Computed values

FePdAs2Se2 [P21, No. 4], +4.5% [100]/[010] shear strain | PBE | calculated min. direct gap: 0.510 eV
cubic perovskite PbHfO3, relaxed from Pm-3m | mBJ | calculated min. direct gap: 3.565 eV; vs experiment: PbHfO3 (perovskite, Pbam): band gap = 3.4 eV (optical measurement)
molybdenum chromium oxide (MoCrO6) [Pm, No. 6] | vdW-DF | calculated min. direct gap: 2.371 eV
WMoSeTe3 [P3m1, No. 156], -2.25% (0001) biaxial strain, out-of-plane dimension fixed | LDA | calculated min. direct gap: 0.930 eV
HfSi2N4 [Imma], on the lattice of GeSi2N4 | PBE0@PBE | calculated min. direct gap: 2.483 eV
rock-salt BaS, [001] axis strained uniaxially by +1% | HSE06 | calculated min. direct gap: 3.313 eV; vs experiment: unstrained BaS (NaCl structure, Fm-3m): smallest direct gap = 3.94 eV (2 K, at X)
tin tungsten oxide (SnWO5) [Pm, No. 6], [001] axis strained uniaxially by +2.4% | PBE | calculated min. direct gap: 1.100 eV
GeS, sheet | PBEsol | calculated min. direct gap: 1.445 eV
SbBr3 [R-3] | MS2 | calculated min. direct gap: 2.465 eV
zircon-type ZrSiO4, +1.5% strain along [001], no Poisson relaxation | PBE0@PBE | calculated min. direct gap: 7.920 eV
Ga3PAs2 [P3m1, No. 156], at 2 GPa | HSE06@PBE | calculated min. direct gap: 1.321 eV
indium aluminum phosphide (InAl2P3) [P3m1, No. 156] | PBEsol | calculated min. direct gap: 1.846 eV
aluminum arsenide (AlAs), using the AlP cell parameters | GW (G₀W₀@PBE) | calculated min. direct gap: 4.102 eV; vs experiment: unstrained AlAs (F-43m): smallest direct gap = 3.02 eV (298 K, at zone centre)
aluminum niobium oxide (AlNbO4) [Imm2, No. 44], +2% (001) biaxial strain | HSE06@PBE | calculated min. direct gap: 5.719 eV
NaAs [P212121], at 3 GPa | RPBE | calculated min. direct gap: 0.773 eV
LaBiAl2O6 [I-42m] | LDA | calculated min. direct gap: 2.261 eV